Computed values

RhHf7(P2O7)8 (P1); r²SCAN0; calculated band gap 3.00 eV
Sc2InSe (P6_3/mmc); r²SCAN+rVV10; calculated band gap 0.00 eV
RbLiS (P4/nmm); r²SCAN+rVV10; calculated band gap 3.45 eV
CrAl35As18P18 (Pm); r²SCANh; calculated band gap 0.83 eV
sulvanite-type Cu3TaTe4; an optimally tuned hybrid with spin-orbit coupling; calculated band gap 1.75 eV
Ba2Sr(AsO4)2 (R-3m); HSE06 with spin-orbit coupling; calculated band gap 6.24 eV
NaLi2PS4 (I-42m); an optimally tuned hybrid; calculated band gap 4.60 eV
CsTaN2 (I-42d); G0W0 with spin-orbit coupling; calculated band gap 3.40 eV; vs observed: CsTaN2 (Fd-3m): band gap 2.2 eV (powder, diffuse reflectance)
Zr3In2N (P4132); DFT-HSE06; calculated band gap 0.00 eV
α-MnMoO4 (C2/m); DFT-HSE06; calculated band gap 3.34 eV
CdZnS2 (P-4m2); DFT-HSE06; calculated band gap 2.58 eV
Sr2La2O5 (Cmce); DD-r²SCANH with spin-orbit coupling; calculated band gap 5.87 eV
GdBiS3 (Pnma); DFT-HSE06; calculated band gap 2.37 eV
FeSi-type RuGe; DFT-HSE06; calculated band gap 0.62 eV; vs observed: band gap 0.15 eV (B20 cubic, ceramic, electrical resistivity)
Nb2PtS7 (C2/m); r²SCAN+D4; calculated band gap 0.00 eV
Bi3AsS6 (P21/m); G0W0 with spin-orbit coupling; calculated band gap 1.05 eV
Na2ZnNb(PO4)3 (Cc); DFT-HSE06; calculated band gap 4.05 eV
olivine-type LiNiPO4; DFT-HSE06; calculated band gap 5.57 eV; vs observed: optical gap 5.1 eV (powder, main absorption edge in diffuse reflectance)
ScTi4N6 (C2/m); DFT-r2SCAN; calculated band gap 0.00 eV
AgSn3Te4 (P2/c); DFT-HSE06; calculated band gap 0.00 eV
Na3Mn2SbO6 (C2/m); DFT-HSE06; calculated band gap 2.69 eV
RbPrZnSe3 (Cmcm); DFT-HSE06 (remark: 4f levels left out); calculated band gap 2.85 eV
Al2SiTe (I-42d); DFT-HSE06; calculated band gap 1.58 eV
BiGaSe3 (Ama2); G0W0 with spin-orbit coupling; calculated band gap 1.71 eV